YCo2Ge2 (I4/mmm), +3% biaxial strain in the (001) plane by BEEF-vdW → atomic volume 16.4 Å^3/atom
rhombohedral ordered Sn0.2Ge0.8S0.2Se0.8 (No. 160) by r2SCAN → atomic volume 24.2 Å^3/atom
W6RhNi (Pm-3) by MACE-MPA-0 (machine-learned potential) → atomic volume 15.0 Å^3/atom
tetragonal Ag2WTe4 (No. 121) by r²SCAN+rVV10 → atomic volume 31.2 Å^3/atom
monoclinic ordered Sn0.875Ge0.125AsSe (No. 3) by rVV10 → atomic volume 29.8 Å^3/atom
orthorhombic Rb2AgSb (No. 63) by vdW-DF-cx → atomic volume 36.7 Å^3/atom
trigonal B3P2Sb (No. 156), (0001)-plane biaxial strain: +1.5% by AM05 → atomic volume 13.9 Å^3/atom
monoclinic KHS (No. 11), (001)-plane biaxial strain: -2.4% by r2SCAN → atomic volume 22.2 Å^3/atom
trigonal ordered GaP0.5As0.25Sb0.25 (No. 156) by mBEEF → atomic volume 23.0 Å^3/atom
orthorhombic MoPt2 (No. 71) by PET-MAD-S 1.6 (machine-learned potential) → atomic volume 15.1 Å^3/atom; vs measured: volume 14.77 Å³/atom (diffraction)
MgZr2In (Cmmm) by r2SCAN → atomic volume 21.8 Å^3/atom
orthorhombic Zr3PdPt2Zn3In3 (No. 44) by vdW-DF2 → atomic volume 19.9 Å^3/atom
K4CuP2S8 (P-1) by r²SCAN+rVV10 → atomic volume 25.1 Å^3/atom
AgRhTe2 (R-3m) by AM05 → atomic volume 26.9 Å^3/atom
tetragonal ScHf4 (No. 87) by PET-OMAD-S (machine-learned potential) → atomic volume 21.7 Å^3/atom
MnRuPdAl (F-43m) by PBEsol (remark: not the ground state) → atomic volume 13.5 Å^3/atom